Calculated properties

## 36H-SiC, under +2.25% shear between [0001] and [112̄0]
DD-RSH-CAM results
computed minimum direct band gap: 4.069 eV
experimental value: unstrained SiC (3C, F-43m): smallest direct gap = 6.0 eV (298 K)

## monoclinic Ag₆Ge₂O₇ in P2₁, -1% [001] uniaxial strain
HISS results
computed minimum direct band gap: 2.132 eV

## orthorhombic Ag₂InF₅ in Cmcm, biaxial ε_∥ = +1%, (010) plane
evGW0@r2SCAN results
computed minimum direct band gap: 4.485 eV

## Mg2AgAlTe4 in I-42m
evGW@r2SCAN results
computed minimum direct band gap: 3.297 eV

## rhombohedral Mg₂SnGeS₆ in R3
r2SCAN+D3(BJ) results
computed minimum direct band gap: 1.710 eV

## 3R-MoSe₂ in R3m
HISS results
computed minimum direct band gap: 1.925 eV
experimental value: MoSe2 (P63/mmc): smallest direct gap = 1.47 eV (single crystal, optical absorption)

## GeSiO4 in P-421m, -0.8% biaxial strain in the (100) plane
LAK results
computed minimum direct band gap: 4.264 eV

## Ga2O3 in P63/mmc
PBEsol+SOC results
computed minimum direct band gap: 2.095 eV
experimental value: Ga2O3 (β, C2/m): smallest direct gap = 4.9 eV (ARPES)

## GaAl4BP6 in Cm, +1% uniaxial strain along [010]
evGW0@r2SCAN results
computed minimum direct band gap: 2.088 eV

## trigonal Cd₂ZnSe₃ in P3m1
TASK results
computed minimum direct band gap: 2.059 eV
experimental value: Cd2ZnSe3 (alloy, P63mc): band gap = 1.99 eV (295 K, photoluminescence)

## C8H7BrO2 in P-1, at 2 GPa
DSH results
computed minimum direct band gap: 4.513 eV

## pyrite-type GeN₂ in Pa3̄
hybrid DFT (HSE06) results
computed minimum direct band gap: 4.583 eV
median ħω of optical transitions: 10.33 eV

## ScTlTe3 in Cmc21, on the lattice of ScInTe3
r2SCAN+D3(BJ) results
remark: doubtful: the gap is so narrow that the bands may be crossed or inverted
computed minimum direct band gap: 0.214 eV

## monoclinic C₁₈H₁₄N₂O₂Se₂ in P2₁/c
r2SCAN+D3(BJ) results
computed minimum direct band gap: 1.968 eV

## TlAsP2Se6 in P21
hybrid DFT (HSE06) results
computed minimum direct band gap: 1.884 eV

## monoclinic Si in C2/m, biaxial ε_∥ = +3.6%, (010) plane
DD-r2SCANH results
computed minimum direct band gap: 1.564 eV
experimental value: unstrained Si (diamond, Fd-3m): smallest direct gap = 3.4 eV (approximate)

## monoclinic Cd₆S₅Te in C2
LAK results
computed minimum direct band gap: 1.581 eV

## orthorhombic Ca₂SnO₄ in Pbam, biaxial ε_∥ = +3%, (010) plane
HSEsol results
computed minimum direct band gap: 4.175 eV
experimental value: unstrained Ca2SnO4 (Pbam): band gap = 5.05 eV

## trigonal Sr₃Ga₃Ge₂TaO₁₄ in P321, biaxial ε_∥ = +3%, (0001) plane
DD-r2SCANH results
computed minimum direct band gap: 6.828 eV

## C8H10N2 in P21/c, at 6 GPa
evGW@r2SCAN results
computed minimum direct band gap: 9.332 eV

## rhombohedral ZrS₂ in R3̄m
mTASK results
computed minimum direct band gap: 2.503 eV

## orthorhombic IrAsS in Pmn2₁
DFT (r2SCAN) results
computed minimum direct band gap: 1.739 eV

## trigonal InGaB₂N₄ in P3m1
hybrid DFT (HSE06) results
computed minimum direct band gap: 1.910 eV
median ħω of optical transitions: 9.790 eV

## tetragonal CdPb₄S₅ in I4/mmm, +1% [100] uniaxial strain
DFT (PBEsol) results
computed minimum direct band gap: 0.566 eV